Simulation summary

When VNO₅ [P4/nmm] is calculated with BEEF-vdW (remark: without LO-TO splitting), the highest-frequency Γ mode without LO–TO splitting is 1073 cm-1.
We ran HSE06 on YCoSn2 [Cmcm] and found that its N(E) within ~0.2 eV of E_F is 0.333 states/eV per atom.
When cubic barium stannate [Pm-3m] is calculated with LDA, the mean atomic volume is 14 Å³ per atom. In the lab, it shows a volume of 13.87 Å³/atom (diffraction).
When iron chromium sulfide (FeCr₂S₄) [C2/m] (at p = 12 GPa) is calculated with LDA, the mean atomic volume is 12 Å³ per atom. Measurements on FeCr2S4 (Fd-3m) at ambient pressure find a volume of 17.83 Å³/atom (diffraction).
When LaCo₂SbAs [Fmm2] is calculated with PBEsol, the N(E) within ~0.4 eV of E_F is 0.675 states/eV per atom, the near-E_F spin polarization is -15.54 %, the frequency of the highest optical mode at Γ in the computed cell is 276.1 cm-1, the largest local spin magnetic moment μ_spin is 0.799 μ_B and the energy of mixing ΔE_mix (reference states: LaCo₂As₂ and LaCo₂Sb₂, both in space group I4/mmm) is 7.526 meV atom⁻¹.
We ran LAK on CaMgZnAl [F-43m] (at p = 1.5 GPa) and found that its computed E_g is 0.0 eV.
When Sr₂TlTaO₆ [Fm-3m] is calculated with LDA, the orientationally averaged electronic relative permittivity ε_r,∞ is 4.950, the n_avg (long-wavelength limit, mean over directions) is 2.225 and the linear birefringence (e-ray index minus o-ray index) is 0.000.
When Zn₃Al₂Te₆ [R3] is calculated with LDA, the mean atomic volume is 28 Å³ per atom.
We ran MACE-MPA-0 (machine-learned potential) on Hf₂Sb [Fmmm] and found that its frequency of the highest optical mode at Γ in the computed cell is 170.8 cm-1.
When discandium carbide (Sc₂C) [P-3m1] is calculated with rVV10, the N(E) within ~0.2 eV of E_F is 0.900 states/eV per atom and the mean carrier speed at the Fermi energy is 1.967 10⁵ m/s.
We ran mBEEF on Cd₅ZnTe₂S₂Se₂ [Cm] (remark: doubtful: it includes the strain energy of another functional's geometry) and found that its energy of mixing ΔE_mix (reference states: Cd₅ZnS₄Se₂ and Cd₅ZnTe₄Se₂, both in space group Cm) is 25.85 meV atom⁻¹.
We ran PBEsol+U on TaBiV2O10 [Amm2] (on the lattice of TaNbV2O10) and found that its lowest zone-centre optic mode frequency (negative when imaginary) is -57.99 cm-1.
When Y₁₀PN [P2/m] (biaxial ε_∥ = +1%, (001) plane) is calculated with r2SCAN (remark: without LO-TO splitting), the highest-frequency Γ mode without LO–TO splitting is 379 cm-1.
When CaSn2Se3 [Immm] (+1.5% shear strain between [001] and [010]) is calculated with DD-RSH-CAM, the computed E_g is 0.7 eV.
We ran PBEsol on GaAl₄P₄Bi [R3m] and found that its N(E) within ~0.2 eV of E_F is 0.105 states/eV per atom, its modulus of rigidity (Hill average) is 32.08 GPa, its Hill Young's modulus E_H is 83.86 GPa, its elastic stiffness c11 is 119.9 GPa, its elastic stiffness c12 is 47.67 GPa and its elastic stiffness c13 is 44.62 GPa.
When Hf8Al3Pb [P422] is calculated with PBEsol, the K_0 is 113 GPa.
We ran r2SCAN+SOC on ScHf₂Pt₃ [P4/mmm] and found that its N(E) within ~0.2 eV of E_F is 0.695 states/eV per atom.
When BeCu₂ [I4/mmm] is calculated with PET-OMat-S (machine-learned potential) (remark: without LO-TO splitting), the highest-frequency Γ mode without LO–TO splitting is 451 cm-1.
When Y2ScCu3 [P4/mmm] is calculated with PBEsol, the mean atomic volume is 19 Å³ per atom.
We ran r2SCAN on Mg₂CdSc₆Zn₃ [Cmmm] and found that its N(E) within ~0.4 eV of E_F is 0.805 states/eV per atom.
When Sc₂SrSnO₆ [R3] is calculated with SevenNet-0 (machine-learned potential), the elastic stiffness c44 is 53.45 GPa, the Poisson's ratio from the Hill-averaged bulk and shear moduli is 0.316, the aggregate compressional wave velocity V_P is 6.582 km/s, the transverse sound velocity v_t of the polycrystalline aggregate is 3.417 km/s and the Θ_D (elastic) is 480.3 K.
When CdGa2Se4 [P-42m] is calculated with SevenNet-l3i5 (machine-learned potential), the mean atomic volume is 27 Å³ per atom. Experiment gives CdGa2Se4 (I-4) a volume of 25.28 Å³/atom (diffraction).
We ran PBEsol on MgCrF₆ [R-3] (remark: without LO-TO splitting) and found that its highest-frequency Γ mode without LO–TO splitting is 650 cm-1.
We ran PBEsol on BaScIn₂ [P4/mmm] and found that its N(E) within ~0.2 eV of E_F is 0.742 states/eV per atom and its mean carrier speed at the Fermi energy is 3.839 10⁵ m/s.
When InCuHfSe₃ [Cmcm] is calculated with PBEsol (remark: without LO-TO splitting), the highest-frequency Γ mode without LO–TO splitting is 213 cm-1.
When NbCo₂Cu [Fm-3m] (same cell size and shape as NbCo₂Al) is calculated with HSE06, the computed E_g is 0.0 eV.
When MgPb₃Se₃Te [R3m] (same cell size and shape as CdPb₃Se₃Te) is calculated with GFN1-xTB (tight binding), the lowest zone-centre optic mode frequency (negative when imaginary) is 41.98 cm-1.
When Ti₃ReNi₂ [P4/mmm] is calculated with PBEsol, the elastic stiffness c33 is 235.0 GPa, the elastic stiffness c44 is 66.25 GPa, the Poisson's ratio from the Hill-averaged bulk and shear moduli is 0.351, the aggregate compressional wave velocity V_P is 5.518 km/s, the transverse sound velocity v_t of the polycrystalline aggregate is 2.644 km/s and the Θ_D (elastic) is 370.0 K.
We ran HSE06+BSE on Rb3SeO4H [P-43m] and found that its binding energy of the first direct exciton is 1.375 eV, its lowest optically allowed excitonic transition energy is 3.421 eV and its 589 nm refractive index with excitonic contributions included is 1.717.
When Ta₃TiRh₂ [P4mm] is calculated with r2SCAN, the mean atomic volume is 16 Å³ per atom.
When Ti₃Cu₂ [I4/mmm] is calculated with PBEsol, the mean atomic volume is 14 Å³ per atom.
When HfRuI₆ [P-31m] (biaxial ε_∥ = -0.75%, (0001) plane) is calculated with HSE06+D3 (remark: without LO-TO splitting), the highest-frequency Γ mode without LO–TO splitting is 208 cm-1.